First-principles data

DFT (r2SCAN) gives Sc5AgZn4 (P4/mmm) an enthalpy of formation of -0.38 eV per atom.
DFT (r2SCAN) gives Li₂CaYF₈ (I4̄) a cell volume per atom of 12.1 Å3/atom.
hybrid DFT (HSE06) predicts that K₂CrCl₄ (I4/mmm) has a largest unsigned sphere-projected magnetic moment among chromium sites of 3.48 μB.
hybrid DFT (HSE06) predicts that Sr₄SbAsBr₂ (P2/m) has a computed minimum direct band gap of 1.62 eV, a computed band gap including spin-orbit coupling of 1.53 eV and a computed smallest same-k valence-to-conduction gap with SOC of 1.53 eV.
r²SCAN+U predicts that Ce₄U₂O₁₁ (C2) has a Js of 0.28 T and a Fermi-level spin polarization of 100 %.
r²SCAN+U predicts that Ba₂CuMgMn₂F₁₄ (P1̄) has a nearest-neighbour bond length d(Mn–F) of 1.82 Å, a nearest-neighbour bond length d(Cu–F) of 1.88 Å, a nearest-neighbour bond length d(Mg–F) of 2.05 Å and a nearest-neighbour bond length d(Ba–F) of 2.58 Å.
DFT (r2SCAN) predicts that Pd₃Pt₆Ag (P3̄m1) has a bulk modulus B0 of 218 GPa.
r²SCAN+rVV10 gives SrCd₃Cl₈ (R3̄m) an electron effective mass for density of states calculations of 0.41 m_0, an effective density of states in the conduction band at 300 K of 6.5e+18 cm⁻³, an energy separation to the next conduction band of 0.90 eV, an effective mass of holes of 2.6 m_0, a density of states effective mass of holes of 8.9 m_0 and an effective density of states for holes at T = 300 K of 6.7e+20 cm⁻³.
r²SCAN+rVV10 shifted to the HSE06 gap gives La9Sb16Br3 (P63/m) a refractive index n (λ → ∞) of 6.02, a clamped-ion dielectric permittivity ε(∞) of 36.2, a refractive index at 589 nm of 2.66, a long-wavelength birefringence of 2.519, a Δn(589 nm) of 0.019 and a direct absorption edge (α = 1 μm⁻¹) of 0.43 eV.
r²SCAN+rVV10 predicts that FrTbZnSe3 (Cmcm) has a ΔE(VB1–VB2) of 0.05 eV.
r²SCAN+U predicts that Mg3Ni3PtO8 (R-3m) has a critical temperature for antiferromagnetic order of 15 K, a mean-field critical temperature of 33 K, a TCW of 18 K, a bandwidth of the spin-wave dispersion of 16 meV, a highest magnon speed of 1.4 km s⁻¹ and a velocity of the slowest spin waves of 0.30 km s⁻¹.
DFT (r2SCAN) gives Zr₃CoAl₃Si₂ (P6̄2m) an elastic constant C11 of 221 GPa, an elastic constant C12 of 95.6 GPa, an elastic constant C13 of 87.8 GPa, an elastic constant C33 of 238 GPa and an elastic constant C44 of 119 GPa.
DFT (r2SCAN) predicts that the 99Ru Mössbauer resonance in Na₄RuH₆ (R3̄c) has an isomer shift at Ru nuclei with respect to a metallic Ru absorber of -0.36 mm/s, a ruthenium nuclear quadrupole coupling e²Qq of 0.08 mm/s, an electric field gradient Vzz at Ru of 1.04 ×10²¹ V/m² and an electric field gradient asymmetry η at the ruthenium nucleus of 0.00.
DFT (r2SCAN) predicts that Sc3CBi (Pm-3m) has a ħω_p of 4.16 eV, a root-mean-square Fermi velocity of 4.44 ×10⁵ m/s and a product of electrical resistivity ρ and carrier mean free path λ of 13.0 ×10⁻¹⁶ Ω m².
r²SCAN+U predicts that AgCu₃Cr₄O₁₂ (Im3̄) has an Ag-4d N(EF) per eV per Ag atom of 0.33, a Cu-3d N(EF) per eV per Cu atom of 0.039, a Cr-3d N(EF) per eV per Cr atom of 0.69 and an O-2p N(EF) per eV per O atom of 0.29.
DFT (r2SCAN) gives Y₄Cu₃In (R3̄m) a N(EF) of 0.66 per eV per atom.
DFT (r2SCAN) gives RaCa(BO₃)F (Cm) an energy above the ground-state hull of 0.0 meV per atom, a cohesive energy of the solid of 6.04 eV per atom, a mass density of 5.37 g cm⁻³ and an E_form (SOC) of -3.307 eV per atom.
r²SCAN+rVV10 shifted to the HSE06 gap gives C₁₂H₁₆F₆O₆ (P2₁2₁2) a refractive index na at 589 nm of 1.52, an index of refraction for b-polarized light (589 nm) of 1.48 and a n (E ∥ c, λ = 589 nm) of 1.52.
hybrid DFT (HSE06) gives Fr₂InGaCl₆ (Fm3̄m) a computed minimum direct band gap of 3.09 eV, a computed band gap including spin-orbit coupling of 2.40 eV and a computed smallest same-k valence-to-conduction gap with SOC of 3.09 eV.
DFT (r2SCAN) predicts that CsC2N5 (C2/c) has an average Bader charge of Cs of 0.91 e, an average Bader charge of C of 1.05 e and an average Bader charge of N of -0.60 e.
DFT (r2SCAN) gives Fe₃Co₂ (P4/mmm) an absorption cross section per unit volume of a small sphere in water from 400 to 700 nm of 14 μm²/μm³ and an absorption cross section per unit volume of a small sphere in water from 700 to 1350 nm of 6.0 μm²/μm³.
In the lab, BaHfN2 (P4/nmm) shows a smallest direct gap of 2.18 eV (298 K, diffuse reflectance) and a band gap of 2.17 eV (polycrystal, optical absorption edge). hybrid DFT (HSE06) gives BaHfN₂ (P4/nmm) a computed minimum direct band gap of 2.32 eV, a computed band gap including spin-orbit coupling of 2.21 eV and a computed smallest same-k valence-to-conduction gap with SOC of 2.21 eV.
r²SCAN+rVV10 gives Fr₂TeCl₄ (I4/mmm) an electron effective mass of 1.10 m_0.
DFT (r2SCAN) gives Sc₂AlGe₂ (C2/m) a cell volume per atom of 18.4 Å3/atom.